Computed values

Experiment gives YVO4 (I41/a) a highest zone-centre phonon of 829.4 cm⁻¹ (Raman scattering). PET-OMAD-S (machine-learned potential) gives scheelite-type yttrium orthovanadate (I4<sub>1</sub>/a) (remark: without LO-TO splitting) a highest phonon wavenumber at q = 0 (without LO–TO splitting) of 818 cm⁻¹.

DFT (r2SCAN) predicts that SrPt<sub>3</sub>O<sub>6</sub> (Cmmm) has a VRH shear modulus G of 63.07 GPa, a Hill-averaged Young's modulus of 171.3 GPa, a VRH Poisson's ratio of 0.358, a polycrystalline longitudinal sound velocity of 5.274 km s⁻¹, a transverse wave speed c<sub>T</sub> in a polycrystalline solid of 2.480 km s⁻¹ and an elastic Debye temperature θ<sub>D</sub> of 358.6 K.

MS2 gives CaHe2HfF6 (Fm-3m) a calculated min. direct gap of 8.066 eV.

AM05 gives CoNiGe<sub>4</sub> (R-3m) a density of electronic states g(E) within roughly 0.2 eV on either side of the Fermi level of 0.346 states/eV per atom.

DFT-PBEsol gives CuIn<sub>2</sub>BiSe<sub>2</sub> (I-4m2) a bulk modulus of 50 GPa.

hybrid DFT (HSE06) predicts that GaAlN<sub>2</sub> (P4/nmm) (+3% shear strain between [110] and [001]) has a calculated min. direct gap of 3.503 eV.

hybrid DFT (HSE06) predicts that LaYTa<sub>2</sub>O<sub>8</sub> (P2) (+2.4% biaxial strain in the (001) plane, other dimensions held) has a calculated min. direct gap of 5.781 eV.

DFT (r2SCAN) gives strontium thioaluminate (I422) (-1.6% biaxial strain in the (110) plane) a lattice constant a of 7.478 Å, a unit-cell edge length c of 5.801 Å, a mass density of 2.764 g/cm3, an average nearest-neighbor distance of 2.375 Å, a minimum first-shell coordination distance d<sub>min</sub> of Sr of 3.132 Å and a maximum distance from Sr to its first-shell neighbors of 3.175 Å.

DFT-PBEsol predicts that YHfPt<sub>4</sub>Ge<sub>2</sub> (P-6m2) has a calculated E<sub>g</sub> of 0.00 eV.

DFT-PBEsol predicts that Cd<sub>2</sub>Mg<sub>5</sub>O<sub>7</sub> (R3m) (remark: without LO-TO splitting) has a highest phonon wavenumber at q = 0 (without LO–TO splitting) of 663 cm⁻¹.

hybrid DFT (HSE06) gives CaAg<sub>2</sub>Se<sub>2</sub> (I4/mmm) a strong optical absorption onset E<sub>onset</sub> at 10 μm⁻¹ of 2.313 eV, a 589 nm reflectivity of 28.57 %, a RI at 589 nm of 3.260, an extinction coefficient κ (λ = 589 nm) of 0.328, a RI at 193 nm of 1.835 and an extinction coefficient κ (λ = 193 nm) of 1.709.

DFT (r2SCAN) gives La3CuGe3 (Imm2) (-3% biaxial strain in the (001) plane, other dimensions held) a density of electronic states g(E) within roughly 0.2 eV on either side of the Fermi level of 0.724 states/eV per atom, a ΔE vs. the undeformed cell of 24.01 meV atom⁻¹ and a direction-averaged in-plane stress σ<sub>ip</sub> (positive for tension) of -5.447 GPa.

DFT (r2SCAN) predicts that NiPt<sub>5</sub>Cu<sub>4</sub>Ga<sub>2</sub> (C2/m) (at 4 GPa) has a cell volume per atom of 13.2 Å^3/atom.

DFT-PBEsol gives BaSrZn<sub>4</sub>O<sub>6</sub> (C2/m) a bulk modulus of 128 GPa.

DFT-PBEsol gives MgHgSe2 (P-4m2) (+2.4% biaxial strain in the (001) plane) (remark: without LO-TO splitting) a highest phonon wavenumber at q = 0 (without LO–TO splitting) of 275 cm⁻¹.

r2SCAN+SOC predicts that Sr<sub>4</sub>Au<sub>2</sub>N (I4/mmm) has a density of electronic states g(E) within roughly 0.2 eV on either side of the Fermi level of 0.475 states/eV per atom.